We ran HSE06@PBE on Sn2GeSiO6 (space group R3, #146) and found that its calculated smallest direct gap is 3.951 eV.

We ran HSE06@PBE on In3AlO6 (space group R3, #146) and found that its calculated smallest direct gap is 3.141 eV.

We ran hybrid DFT (HSE06) on BaSrHf2O6 (space group Amm2, #38) and found that its calculated smallest direct gap is 4.630 eV.

When KH2PO3S (space group Cm, #8) is calculated with PBE0@PBE, the calculated smallest direct gap is 6.833 eV.

When Cd7S5Se2 (space group R3m, #160) (-1% uniaxial strain parallel to [1-100]) is calculated with DFT-PBEsol, the calculated smallest direct gap is 0.505 eV.

We ran hybrid DFT (HSE06) on YAl2BN4 (space group Pm, #6) and found that its calculated smallest direct gap is 3.264 eV.

When Pb2TeS (space group P4/mmm, #123) (+5.4% shear, axes [110] and [001]) is calculated with hybrid DFT (HSE06), the calculated smallest direct gap is 0.499 eV.

When hafnium silicate (HfSiO4) (space group Cmmm, #65) (biaxially strained by -3% in the (001) plane, cell otherwise fixed) is calculated with GW (G0W0 from PBE), the calculated smallest direct gap is 4.046 eV.

When PbTi2SiO8 (space group P3m1, #156) is calculated with PBEsol0, the calculated smallest direct gap is 3.977 eV.

When Y2Al3BN6 (space group Cm, #8) (constrained to the In2Al3BN6 lattice) is calculated with DFT (LDA), the calculated smallest direct gap is 1.999 eV.

When Zn2SSe (space group P3m1, #156) is calculated with vdW-DF-C09, the calculated smallest direct gap is 1.494 eV.

When Zn3GeO4 (space group Cm, #8) (under 8 GPa) is calculated with PBE+D3 (remark: doubtful: the gap is so narrow that the bands may be crossed or inverted), the calculated smallest direct gap is 1.788 eV.

We ran hybrid DFT (HSE06) on Ag5Ti2F13 (space group C2/m, #12) (+0.5% equibiaxial strain in (001)) and found that its calculated smallest direct gap is 3.602 eV.

We ran B3LYP on Al3NP2 (space group P3m1, #156) (-1.5% equibiaxial strain in (0001)) and found that its calculated smallest direct gap is 1.337 eV.

We ran hybrid DFT (HSE06) on an isolated sheet of hafnium diselenide (HfSe2) (constrained to the HfS2 lattice) and found that its calculated smallest direct gap is 2.155 eV.

Measurements on GaAlO3 (alloy, R-3c) find a band gap of 6.45 eV (film, XPS energy-loss onset). We ran DFT-PBE on GaAlO3 (space group R32, #155) (+3.6% uniaxial deformation along [0001], cell otherwise fixed) and found that its calculated smallest direct gap is 3.441 eV.

When SiC (cubic, F-43m) is measured, the smallest direct gap is 6.0 eV (300 K). We ran DFT (r2SCAN) on 33R-silicon carbide and found that its calculated smallest direct gap is 3.552 eV.

When Rb4ZrSe4 (space group P-43m, #215) is calculated with hybrid DFT (HSE06), the calculated smallest direct gap is 3.701 eV.

When unstrained AlSb (zincblende, F-43m) is measured, the smallest direct gap is 2.4 eV. We ran GW (G0W0 from PBEsol) on wurtzite aluminum antimonide (-0.5% equibiaxial strain in (11-20)) and found that its calculated smallest direct gap is 1.465 eV.

When MoSeTe (space group P6_3mc, #186) is calculated with GW (G0W0 from PBE), the calculated smallest direct gap is 1.535 eV.

When LiBeAs (space group P6_3/mmc, #194) (constrained to the LiBeSb lattice) is calculated with HSE06@PBE, the calculated smallest direct gap is 2.487 eV.

When CuAgCl2 (space group P4/mmm, #123) is calculated with rev-vdW-DF2 (remark: doubtful: the gap is so narrow that the bands may be crossed or inverted), the calculated smallest direct gap is 1.056 eV.

Experiment gives unstrained ZrTiO4 (alloy, Pbcn) a band gap of 3.65 eV (diffuse reflectance at room temperature). When zirconium titanate (ZrTiO4) (space group Cmmm, #65) (+0.75% uniaxial strain parallel to [001]) is calculated with hybrid DFT (HSE06), the calculated smallest direct gap is 3.768 eV.

When Ga3Al2P4As (space group Cm) (+2% uniaxial strain along [001]) is calculated with DFT-PBEsol, the calculated smallest direct gap is 1.688 eV.

Experiment gives unstrained Si (phase not stated) a smallest direct gap of 3.4 eV (4.2 K, at Γ point). When hexagonal diamond Si (space group P63/mmc) (+1% biaxial strain in the (10-10) plane) is calculated with GW (G0W0 from LDA), the calculated smallest direct gap is 1.503 eV.

We ran DFT (r2SCAN) on BaSrZr2O6 (space group Amm2, #38) and found that its calculated smallest direct gap is 4.097 eV.

When Cd2SeTe (space group R3m) is calculated with B3LYP, the calculated smallest direct gap is 1.254 eV.

We ran PBE0 on NaNCO (space group R3m, #160) (+1.6% uniaxial strain parallel to [0001]) and found that its calculated smallest direct gap is 6.748 eV.

In the lab, unstrained NaCl (NaCl structure, Fm-3m) shows a band gap of 8.6 eV. We ran GW (G0W0 from PBE) on NaCl (space group Fm-3m) (on the lattice of NaBr) and found that its calculated smallest direct gap is 7.451 eV.

In experiments on InSe (rhombohedral, R3m), the smallest direct gap is 1.35 eV. When monoclinic InSe (space group C2/m) is calculated with HSE06@PBE, the calculated smallest direct gap is 1.857 eV.

When BaPbZr2O6 (space group Amm2) is calculated with hybrid DFT (HSE06), the calculated smallest direct gap is 5.128 eV.

We ran DFT (r2SCAN) on Al2PSb (space group P-4m2, #115) and found that its calculated smallest direct gap is 0.994 eV.